Calculated properties

According to HSE06 with independent particles, at long wavelengths, ScNbO4 in Pnc2 (wavelength: 193) has a HSE06 independent-particle refractive index in the long-wavelength limit of 2.10 and a long-wavelength birefringence in the independent-particle approximation with HSE06 bands of 0.123. At the HSE06 with independent particles, at long wavelengths level, TeO2 in P4_12_12, no. 92 (wavelength: 193) shows a HSE06 independent-particle refractive index in the long-wavelength limit of 1.93 and a long-wavelength birefringence in the independent-particle approximation with HSE06 bands of 0.136. When TeO2 (P41212) is measured, the refractive index is 2.348 (for light of 1,060 nm polarised along c). When TeO2 (tellurite, Pbca) is measured, the size of the birefringence is 0.35 (single crystal, at 671 nm). At the HSE06 with independent particles, at long wavelengths level, BaZrTe3 in Pnma, no. 62 (wavelength: 248) shows a HSE06 independent-particle refractive index in the long-wavelength limit of 3.49 and a long-wavelength birefringence in the independent-particle approximation with HSE06 bands of 0.843. According to HSE06 with independent particles, at long wavelengths, Ba2Ca2Zn3As3F5 in P4/nmm (wavelength: 193) has a HSE06 independent-particle refractive index in the long-wavelength limit of 2.50 and a long-wavelength birefringence in the independent-particle approximation with HSE06 bands of 0.184. According to HSE06 with independent particles, at long wavelengths, LaAgO2 in P2/c, no. 13 (wavelength: 193) has a HSE06 independent-particle refractive index in the long-wavelength limit of 2.05 and a long-wavelength birefringence in the independent-particle approximation with HSE06 bands of 0.077. At the HSE06 with independent particles, at long wavelengths level, ZnS in Pa-3 (wavelength: 193) shows a HSE06 independent-particle refractive index in the long-wavelength limit of 2.43 and a long-wavelength birefringence in the independent-particle approximation with HSE06 bands of 0.000. In experiments on ZnS (phase not stated), the refractive index is 2.356 (298 K). In experiments on ZnS (wurtzite, P63mc), the size of the birefringence is 0.004 (single crystal, at 1400 nm). According to HSE06 with independent particles, at long wavelengths, Nd2SnS4 in I-42d (wavelength: 193) has a HSE06 independent-particle refractive index in the long-wavelength limit of 2.93 and a long-wavelength birefringence in the independent-particle approximation with HSE06 bands of 0.071. According to HSE06 with independent particles, at long wavelengths, CuAlGe2As4 in I-4 (wavelength: 193) has a HSE06 independent-particle refractive index in the long-wavelength limit of 3.43 and a long-wavelength birefringence in the independent-particle approximation with HSE06 bands of 0.028. According to HSE06 with independent particles, at long wavelengths, 2H-MoSe2 (wavelength: 1550) has a HSE06 independent-particle refractive index in the long-wavelength limit of 3.47 and a long-wavelength birefringence in the independent-particle approximation with HSE06 bands of 0.757. When MoSe2 (P63/mmc) is measured, the refractive index is 4.22 and the size of the birefringence is 1.44 (layered, uniaxial, at 1550 nm, optically negative, spectroscopic ellipsometry). At the HSE06 with independent particles, at long wavelengths level, TaON in Pbca, no. 61 (wavelength: 193) shows a HSE06 independent-particle refractive index in the long-wavelength limit of 2.49 and a long-wavelength birefringence in the independent-particle approximation with HSE06 bands of 0.099. According to HSE06 with independent particles, at long wavelengths, KNiF5 in P2_12_12_1, no. 19 (wavelength: 193) has a HSE06 independent-particle refractive index in the long-wavelength limit of 1.70 and a long-wavelength birefringence in the independent-particle approximation with HSE06 bands of 0.013. At the HSE06 with independent particles, at long wavelengths level, Bi5GaF6 in R32 (wavelength: 193) shows a HSE06 independent-particle refractive index in the long-wavelength limit of 3.17 and a long-wavelength birefringence in the independent-particle approximation with HSE06 bands of 0.677. According to HSE06 with independent particles, at long wavelengths, ZnAlSbTe in R3m, no. 160 (wavelength: 234) has a HSE06 independent-particle refractive index in the long-wavelength limit of 2.86 and a long-wavelength birefringence in the independent-particle approximation with HSE06 bands of 0.020. According to HSE06 with independent particles, at long wavelengths, MnAl4As2P2Se in Imm2 (wavelength: 248) has a HSE06 independent-particle refractive index in the long-wavelength limit of 2.65 and a long-wavelength birefringence in the independent-particle approximation with HSE06 bands of 0.011. At the HSE06 with independent particles, at long wavelengths level, Pb2CrOsO6 in R-3 (wavelength: 193) shows a HSE06 independent-particle refractive index in the long-wavelength limit of 2.59 and a long-wavelength birefringence in the independent-particle approximation with HSE06 bands of 0.023. At the HSE06 with independent particles, at long wavelengths level, MnPtO4 in P21212 (wavelength: 193) shows a HSE06 independent-particle refractive index in the long-wavelength limit of 2.77 and a long-wavelength birefringence in the independent-particle approximation with HSE06 bands of 0.117. According to HSE06 with independent particles, at long wavelengths, KLaPt2O6 in Pmn21 (wavelength: 193) has a HSE06 independent-particle refractive index in the long-wavelength limit of 2.81 and a long-wavelength birefringence in the independent-particle approximation with HSE06 bands of 0.048. At the HSE06 with independent particles, at long wavelengths level, Pb4La2O7 in P-1, no. 2 (wavelength: 589) shows a HSE06 independent-particle refractive index in the long-wavelength limit of 2.08 and a long-wavelength birefringence in the independent-particle approximation with HSE06 bands of 0.064. At the HSE06 with independent particles, at long wavelengths level, Li2CoFeO4 in R-3m, no. 166 (wavelength: 193) shows a HSE06 independent-particle refractive index in the long-wavelength limit of 2.11 and a long-wavelength birefringence in the independent-particle approximation with HSE06 bands of 0.174. According to HSE06 with independent particles, at long wavelengths, Tl3MoF6 in C2/m, no. 12 (wavelength: 193) has a HSE06 independent-particle refractive index in the long-wavelength limit of 1.80 and a long-wavelength birefringence in the independent-particle approximation with HSE06 bands of 0.027. According to HSE06 with independent particles, at long wavelengths, CsF3 in R-3m, no. 166 (wavelength: 193) has a HSE06 independent-particle refractive index in the long-wavelength limit of 1.79 and a long-wavelength birefringence in the independent-particle approximation with HSE06 bands of 0.951. At the HSE06 with independent particles, at long wavelengths level, AgBiS2 in R-3m (wavelength: 248) shows a HSE06 independent-particle refractive index in the long-wavelength limit of 3.54 and a long-wavelength birefringence in the independent-particle approximation with HSE06 bands of 0.175. According to HSE06 with independent particles, at long wavelengths, Li3ScAt6 in C2/m, no. 12 (wavelength: 193) has a HSE06 independent-particle refractive index in the long-wavelength limit of 2.26 and a long-wavelength birefringence in the independent-particle approximation with HSE06 bands of 0.031. At the HSE06 with independent particles, at long wavelengths level, LaAgTi2O6 in R32, no. 155 (wavelength: 193) shows a HSE06 independent-particle refractive index in the long-wavelength limit of 2.30 and a long-wavelength birefringence in the independent-particle approximation with HSE06 bands of 0.022.